DFT results

* LaSc3As2P2 (space group #35), superlattice period 2 + 2: MACE-MPA-0 (machine-learned potential) volume 21.9 Å³/atom
* PtAuAl (space group #65), superlattice period 1 + 1: optPBE-vdW density of states within about 0.4 eV of the Fermi level 0.330 states/eV per atom
* Sr2SiGeO6 (space group #51), superlattice period 2 + 2: PBEsol transverse speed of sound in a polycrystal 4.867 km/s, elastic Debye temperature 733.9 K
* CeAuGe (space group P63mc): PBEsol lattice constant a 4.401 Å, lattice constant c 7.780 Å, density 10.43 g/cm³, mean distance to the nearest neighbour 2.739 Å, mean distance from Ge to its 3 nearest neighbours 2.565 Å [experiment: a = 4.457, c = 7.91 Å (polycrystal, powder X-ray diffraction)]